Calculated properties

hybrid DFT (HSE06) gives MnAu6Ag2 in C2/m, No. 12 (+2.4% biaxial strain in the (100) plane, other dimensions held) a calculated band gap E_g of 0.00 eV.
DFT (PBEsol) gives Ga5N3PAs in R3m, No. 160 a calculated band gap E_g of 0.00 eV.
M11-L predicts that CuZnAs in P63mc, No. 186 (remark: doubtful: so small a gap may close between the k-points) has a calculated band gap E_g of 0.04 eV.
N12 gives V4ZrC4 in I4/m, No. 87 a calculated band gap E_g of 0.00 eV.
DFT (PBEsol) predicts that ZrSi in Cmmm, No. 65 (on the lattice of TaSi) has a calculated band gap E_g of 0.00 eV. In experiments on unstrained ZrSi (phase not stated), the band gap is 0 eV (metallic, no gap).
hybrid DFT (HSE06) gives YSc3AlN5 in Imm2, No. 44 a calculated band gap E_g of 1.29 eV.
AM05 predicts that Mg3Zn3S4Te2 in P3m1, No. 156 has a calculated band gap E_g of 0.31 eV.
rev-vdW-DF2 gives AgC6F5 in Cmcm, No. 63 (+2.25% shear strain between [001] and [100]) a calculated band gap E_g of 2.82 eV.
mTASK gives C4H9N7 in P21/m, No. 11 a calculated band gap E_g of 6.41 eV.
WC gives In3Sb2As in I4/mmm, No. 139 (+1.6% uniaxial strain along [110], other dimensions held) a calculated band gap E_g of 0.00 eV.
hybrid DFT (HSE06) gives Mg2Au2AsSb in P3m1 a calculated band gap E_g of 0.00 eV.
DFT (r2SCAN) gives TiSn3S7Se in R3m, No. 160 (-1% uniaxial strain along [0001]) a calculated band gap E_g of 0.70 eV.
RS-DDH predicts that ScHf2NbO8 in I-4m2 (on the lattice of AlHf2NbO8) has a calculated band gap E_g of 4.95 eV.
evGW@r²SCAN predicts that Ga2In2P3As in I-4m2 has a calculated band gap E_g of 1.37 eV.
r²SCAN+D4 gives CI4 in I-42m, No. 121 (-1.6% uniaxial strain along [110]) a calculated band gap E_g of 1.39 eV.
hybrid DFT (HSE06) predicts that Cs4InCuAs2 in C2/m has a calculated band gap E_g of 0.00 eV.
TPSSh gives C5FeTe5 in C2/c, No. 15 a calculated band gap E_g of 1.06 eV.
hybrid DFT (HSE06) gives FeSi-type RuSi in P213, No. 198 (+1.5% biaxial strain in the (111) plane, other dimensions held) a calculated band gap E_g of 0.73 eV. When unstrained RuSi (P213) is measured, the band gap is 0.26 eV (electrical transport).
AM05 predicts that IrSn8 in P-62m, No. 189 has a calculated band gap E_g of 0.00 eV.
DFT (PBEsol) predicts that MgZn2S2Se in I4mm, No. 107 has a calculated band gap E_g of 0.00 eV.
GW (G₀W₀@PBEsol) predicts that Ga2IBr in C2/m has a calculated band gap E_g of 1.17 eV.
GW (G₀W₀@r²SCAN) predicts that C38H22 in P21/c, No. 14 (at 2 GPa) has a calculated band gap E_g of 2.33 eV.
GW (G₀W₀@r²SCAN) predicts that MgZn3Se3Te in Imm2, No. 44 has a calculated band gap E_g of 2.24 eV.
DFT-LDA gives PtNi3Cu3Al in R3m, No. 160 a calculated band gap E_g of 0.00 eV.
DFT (PBEsol) predicts that Ag4Cu3Al in I4/mmm (on the lattice of Pt4Cu3Al) has a calculated band gap E_g of 0.00 eV.
hybrid DFT (HSE06) predicts that PbCd2S3 in P3m1, No. 156 has a calculated band gap E_g of 2.01 eV.
DD-PBE0 gives Al4As3Sb in I-42m, No. 121 a calculated band gap E_g of 1.55 eV.
HSEsol predicts that BiTaO4 in Pnna has a calculated band gap E_g of 4.32 eV. Experimentally, BiTaO4 (phase not stated) has a band gap of 2.7 eV.
HSEsol predicts that ScVTa2O8 in P2 has a calculated band gap E_g of 2.69 eV.
rev-vdW-DF2 predicts that AuAgBr5 in C2/m, No. 12 (+1.6% biaxial strain in the (100) plane) has a calculated band gap E_g of 0.00 eV.
hybrid DFT (HSE06) gives GdCoGe3 in Pmn21 a calculated band gap E_g of 0.00 eV.
HSE06+D3(BJ) predicts that C5H5NTe3 in P-1, No. 2 (at 3 GPa) has a calculated band gap E_g of 0.63 eV.